Cd5S2SeTe2 in I-4m2 / PET-OMAD-S (machine-learned potential) / formation enthalpy: -0.49 eV atom⁻¹
FeCoLa$_2$O$_6$ in #123 / DFT-PBE / formation enthalpy: -2.29 eV atom⁻¹
TiTaS$_2$Te$_2$ in #187 / PBE+D3(BJ) / formation enthalpy: -0.83 eV atom⁻¹
TaNb$_2$N$_3$ in #187 / SevenNet-l3i5 (machine-learned potential) / formation enthalpy: -1.09 eV atom⁻¹
SnSb$_2$Te$_4$ in #119 / DFT (LDA) (remark: doubtful: it includes the strain energy of another functional's geometry) / formation enthalpy: -0.04 eV atom⁻¹; vs expt.: SnSb2Te4 (R-3m): formation enthalpy -143.6 kJ/mol, or -0.2126 eV/atom (powder, 298 K, EMF of concentration cells)
WAsI in #187 / rev-vdW-DF2 / formation enthalpy: 0.32 eV atom⁻¹
ordered In$_{0.5}$Ga$_{0.5}$Sb in #156 / DFT-PBEsol (remark: doubtful: it includes the strain energy of another functional's geometry) / formation enthalpy: -0.06 eV atom⁻¹
Sr2CoVO6 in P4/mmm / DFT-PBEsol / formation enthalpy: -2.41 eV atom⁻¹
Ir$_6$ReV in #187 / DFT-PBE / formation enthalpy: -0.35 eV atom⁻¹
NbWSrCsO$_6$ in #216 / DFT-PBE / formation enthalpy: -2.37 eV atom⁻¹
Al$_5$PtTi$_2$ in #3 / PET-OMat-S (machine-learned potential) / formation enthalpy: -0.40 eV atom⁻¹
Al$_4$Co$_6$TiTa in #25 / DFT-r2SCAN (remark: doubtful: it includes the strain energy of another functional's geometry) / formation enthalpy: -0.48 eV atom⁻¹
TaTiGe$_2$ in #38 / r²SCAN+rVV10 (remark: doubtful: it includes the strain energy of another functional's geometry) / formation enthalpy: -0.30 eV atom⁻¹
SnGeSTe in R3m / PET-OMat-S (machine-learned potential) / formation enthalpy: -0.24 eV atom⁻¹
Nb2CoInS2 in Pm / PET-OMat-S (machine-learned potential) / formation enthalpy: -0.44 eV atom⁻¹
Co3PtNi3 in R3m / PET-OMat-S (machine-learned potential) / formation enthalpy: 0.04 eV atom⁻¹